P63/mmc PtSn(10-11) on F-43m GaSb(100) was studied in r2SCAN+rVV10 with HSE06 band edges (remark: this method failed a lab check: a barrier's change between two metals on one substrate), where its Schottky barrier to the conduction band equals 0.341 eV and its Schottky barrier to the valence band equals 0.273 eV.
P213 ZrOS(100) on P-3m1 SrMg2Sb2(0001) was studied in r2SCAN+rVV10, where its work of separation (WoS) equals 1.63 J m-2, its shortest distance across the interface equals 1.93 Å and its dipole potential step across the interface equals -1.22 eV.
Within r²SCAN, Fe3Ge (Fm-3m) is found to have a maximum local magnetic moment of 2.71 μB, a μ_0M of 1.76 T, a Fermi-level spin polarization magnitude of 47 % and an energetic preference for ferromagnetism over the lowest-lying alternative ordering of 96 meV per magnetic atom. As measured, it has a saturation moment per atom of 1.323 μB (saturation magnetisation). As measured, Fe3Ge (Pm-3m) has an ordered moment of 2.2 μB (for Fe, by magnetisation measurements).
MgAl2Se4 (0001) on a Si (111) substrate, fit 2 was studied in r2SCAN+rVV10, where its shortest distance across the interface equals 3.38 Å.
Ti (0001) on an Al5C3N (0001) substrate was studied in r2SCAN+rVV10 (remark: this method failed a lab check: work of separation), where its work of separation (WoS) equals 2.40 J m-2.
Within r2SCAN+rVV10, WN (10-10) on a ZnF2 (110) substrate is found to have a shortest distance across the interface of 2.07 Å and a dipole potential step across the interface of -0.586 eV.
Within r2SCAN+rVV10 with HSE06 band edges, Fm-3m HfN(100) on I-42d CuBSe2(101) (remark: this method failed a lab check: a barrier's change between two metals on one substrate) is found to have a Schottky barrier to the conduction band of 1.07 eV and a Schottky barrier to the valence band of 1.27 eV.
Within r2SCAN+rVV10, TaN (10-10) [P-6m2] on a Te (10-10) substrate (remark: this method failed a lab check: work of separation) is found to have a work of separation (WoS) of 0.474 J m-2.
Pnnm FeP2(101) on P-3m1 La2O2S(01-11) was studied in r2SCAN+rVV10, where its work of separation (WoS) equals 1.02 J m-2, its shortest distance across the interface equals 1.67 Å and its dipole potential step across the interface equals 1.70 eV.
a-Al0.6Si0.4O0.38N0.88 on top of GaN was studied in r2SCAN with hybrid band edges (remark: a learned potential made the glass), where its hole injection barrier equals -0.0760 eV.
I4/mmm WSi2(101) on P63/mmc MoTe2(0001) was studied in r2SCAN+rVV10 with HSE06 band edges (remark: this method failed a lab check: a barrier's change between two metals on one substrate), where its Schottky barrier to the conduction band equals 0.462 eV and its Schottky barrier to the valence band equals 0.746 eV.
Within r2SCAN+rVV10, Cmcm NiB(010) on Fm-3m TiN(100) is found to have a work of separation (WoS) of 3.00 J m-2, a shortest distance across the interface of 1.97 Å and a contact potential across the interface of 2.29 eV.
Within r2SCAN+rVV10 with HSE06 band edges, a TiNiSn (110)/ZnGa2O4 (110) heterostructure is found to have a barrier height for holes going from the film to the substrate of 2.89 eV and a barrier height for electrons going from the substrate to the film of -0.930 eV.
In3AsP2 (Cc) was studied in DD-r2SCANH with spin-orbit coupling, where its E_g^dir − E_g (DD-r2SCANH) equals 0.00 eV.
Within r²SCAN, Cu3ScO6 (Cmmm) is found to have a maximum local magnetic moment of 0.92 μB, a μ_0M of 0.00 T and an energetic preference for ferromagnetism over the lowest-lying alternative ordering of -66 meV per magnetic atom.
R-3c Ba3W2O9(01-12) on Fm-3m PbS(110) was studied in r2SCAN+rVV10 with HSE06 band edges, where its barrier height for holes going from the film to the substrate equals -3.02 eV and its barrier height for electrons going from the substrate to the film equals 1.46 eV.
Within r2SCAN+rVV10, RuAl2 (111) on an As2Te3 (001) substrate, fit 2 is found to have a work of separation (WoS) of 1.80 J m-2, a shortest distance across the interface of 2.44 Å and a dipole potential step across the interface of 0.0761 eV.
MnFe4Ga (P-1) was studied in r²SCAN, where its formation energy from the elements equals -0.05 eV/atom.
I4/mmm TiAl3(101) on P4/mbm Hf3Ge2(100), fit 2 was studied in r2SCAN+rVV10, where its work of separation (WoS) equals 3.45 J m-2, its shortest distance across the interface equals 2.34 Å and its contact potential across the interface equals 1.02 eV.
Al (100) on top of Bi2O2Se (103), fit 2 was studied in r2SCAN+rVV10 with HSE06 band edges (remark: this method failed a lab check: a barrier's change between two metals on one substrate), where its Schottky barrier to the conduction band equals -0.554 eV and its Schottky barrier to the valence band equals 1.50 eV.
Within HSE06 + spin-orbit coupling, InP/In0.75Ga0.25As0.625P0.375 on InP(110) is found to have a barrier height for electrons going from the first layer to the second layer of -0.235 eV, a barrier height for holes going from the first layer to the second layer of -0.326 eV, a calculated bandgap of the first layer of 1.38 eV and a calculated bandgap of the second layer of 0.824 eV.
Fm-3m NbN(100) on I4/mmm Ca4Sb2O(001) was studied in r2SCAN+rVV10 (remark: this method failed a lab check: work of separation), where its work of separation (WoS) equals 0.990 J m-2.
Within r2SCAN+rVV10, Nb3Al2C (100) on a NaI (100) substrate is found to have a shortest distance across the interface of 2.46 Å and a dipole potential step across the interface of 1.22 eV.
In2Se3-tet on SnS was studied in r2SCAN+rVV10, where its interlayer binding energy equals 15.1 meV Å⁻², its interlayer distance d equals 3.40 Å and its interlayer dipole step equals -0.00476 eV.
Within r2SCAN+rVV10, Ba4Ta2O9 (10-10) on a LaLuO3 (100) substrate, fit 2 is found to have a work of separation (WoS) of 0.608 J m-2, a shortest distance across the interface of 2.40 Å and a dipole potential step across the interface of -1.11 eV.
Within r2SCAN+rVV10, Pbcn W2C(101) on R-3m GaGeTe(0001) (remark: this method failed a lab check: work of separation) is found to have a work of separation (WoS) of 1.59 J m-2.
a CdP2 (110)/LaCuOSe (101) heterostructure was studied in r2SCAN+rVV10 with HSE06 band edges, where its barrier height for holes going from the film to the substrate equals 0.0595 eV and its barrier height for electrons going from the substrate to the film equals -0.447 eV.
Mg2ZnO3 (P-3m1) was studied in r²SCAN, where its V/N equals 9.4 Å3/atom.
GaSe monolayer on a TiN (110) electrode was studied in r2SCAN+rVV10 (remark: the sheet didn't stay whole), where its unrelaxed work of adhesion equals 1.52 J m-2, its monolayer–substrate separation equals 2.61 Å, its work function Φ of the contact equals 3.08 eV and its change in vacuum level upon adsorption of the 2D material equals 1.16 eV.
Within r2SCAN+rVV10 with HSE06 band edges, I-42d AgGaSe2(110) on Fm-3m CaSe(100) is found to have a barrier height for holes going from the film to the substrate of 0.502 eV and a barrier height for electrons going from the substrate to the film of -0.955 eV.
Nb4N5 (001) on a TiN (100) substrate was studied in r2SCAN+rVV10, where its work of separation (WoS) equals 3.31 J m-2, its shortest distance across the interface equals 2.11 Å and its contact potential across the interface equals 0.176 eV.
Within r2SCAN+rVV10, the Ir (001)–baddeleyite-type HfO2 (111) interface (remark: this method failed a lab check: a work of adhesion's change between two substrates) is found to have an interfacial cleavage energy of 1.60 J m-2, a work of adhesion (capped at twice the metal surface energy) of 1.60 J m-2 and a wetting angle θ of 123 °.